DFT results

tetragonal AgTi2Zr3(1 1 0) slab (P4/mmm, No. 123), film thickness 10.8 Å / r2SCAN / vacuum work function 3.86 eV
TiAl6 (C2/m), (100) surface, 4.7 Å film / HSEsol / vacuum work function 4.00 eV
rhombohedral BPd6Y2(0001) slab (R-3m, No. 166), film thickness 18.5 Å / HSE06 / vacuum work function 4.28 eV
monoclinic AlB7N4P4 (Cm, No. 8), two-dimensional (2D) nanosheet, number of layers: 2 / rVV10 (remark: doubtful: the k-mesh, or the interpolation on it, may be too coarse) / vacuum work function 5.26 eV
orthorhombic NbRu6Ti5(0 0 1) slab (Immm, No. 71), film thickness 19.5 Å / PBEsol / vacuum work function 4.55 eV
Co2NiGa3 (P4/mmm), (110) surface, 3.9 Å film / HISS / vacuum work function 4.57 eV
Co2Pt, (001) film, about 11 Å thick / PBEsol / vacuum work function 5.15 eV
tetragonal AsLaNiRhSn(1 0 0) slab (P4/nmm, No. 129), film thickness 4.3 Å / r2SCAN / vacuum work function 3.94 eV
hexagonal AsHf4P2Sb(11-20) slab (P-6m2, No. 187), film thickness 3.7 Å / PBEsol / vacuum work function 4.65 eV
cubic AgPdZn2(1 1 0) slab (Fm-3m, No. 225), film thickness 4.3 Å / rev-vdW-DF2 / vacuum work function 4.43 eV
tetragonal Hf4MoPd(1 1 0) slab (P4/mmm, No. 123), film thickness 11.7 Å / r2SCAN / vacuum work function 4.21 eV
orthorhombic GeNiTa(0 1 0) slab (Pnma, No. 62), film thickness 7.5 Å / LDA / vacuum work function 4.67 eV
hexagonal GeMnPt(11-20) slab (P-6m2, No. 187), film thickness 10.6 Å / r2SCAN / vacuum work function 4.63 eV
rhombohedral Hf2N4VZr(11-20) slab (R3m, No. 160), film thickness 6.3 Å / r2SCAN / vacuum work function 3.30 eV
trigonal AlNi(11-20) slab (P3m1, No. 156), film thickness 4.1 Å / LDA / vacuum work function 4.44 eV [expt.: AlNi (CsCl structure (B2), Pm-3m): work function = 4.81 eV ((110) face, photoemission low-energy cutoff)]
IrInO4 (I41md), (110) surface, 7.0 Å film / r2SCAN / vacuum work function 6.21 eV
monoclinic AlBa2Zn2(0 1 0) slab (C2/m, No. 12), film thickness 4.9 Å / r²SCAN+SOC / vacuum work function 2.17 eV
CrB-type ScSi(1 0 0) slab (Cmcm, No. 63), film thickness 5.9 Å / PBEsol / vacuum work function 3.96 eV
hexagonal N2NbSc(11-20) slab (P6_3/mmc, No. 194), film thickness 4.6 Å / r2SCAN / vacuum work function 3.27 eV
LaRu2Sb2 (I4/mmm), (101) surface, 4.1 Å film / r2SCAN / vacuum work function 4.51 eV
PdF4, sheet / MGGAC / vacuum work function 10.01 eV
tetragonal BCCoZr(1 0 0) slab (P4/nmm, No. 129), film thickness 6.7 Å / PBEsol / vacuum work function 4.41 eV
tetragonal Mo8Ti(1 1 0) slab (I4/mmm, No. 139), film thickness 13.3 Å / r2SCAN / vacuum work function 4.55 eV
AgBaPdZn, film, in (11-20) orientation,, thickness ~9 Å, Au replacing the outermost Ag atoms / mBEEF / vacuum work function 3.28 eV
OsTe2 (Pnnm), (100) surface, 15.8 Å film / PBEsol / vacuum work function 4.64 eV
monoclinic CHf5N4(1 0 0) slab (C2/m, No. 12), film thickness 4.6 Å / r²SCAN+SOC / vacuum work function 4.30 eV
hexagonal AuCuO2(10-10) slab (P6_3/mmc, No. 194), film thickness 5.2 Å / r²SCAN+D4 / vacuum work function 6.02 eV
rhombohedral AgAu2GaSc4(11-20) slab (R-3m, No. 166), film thickness 4.7 Å / r2SCAN / vacuum work function 3.78 eV
NiAs-type NbS (P63/mmc), (10-10) surface, 14.1 Å film / mBEEF / vacuum work function 4.17 eV
tetragonal Ag3Mg4(1 0 0) slab (I4/mmm, No. 139), film thickness 6.6 Å / r2SCAN / vacuum work function 3.37 eV
Cs5CuSb2 (R-3m), (10-10) surface, 9.2 Å film / r2SCAN / vacuum work function 1.58 eV
rhombohedral MgS2Sc(11-20) slab (R-3m, No. 166), film thickness 9.0 Å / r2SCAN / vacuum work function 2.95 eV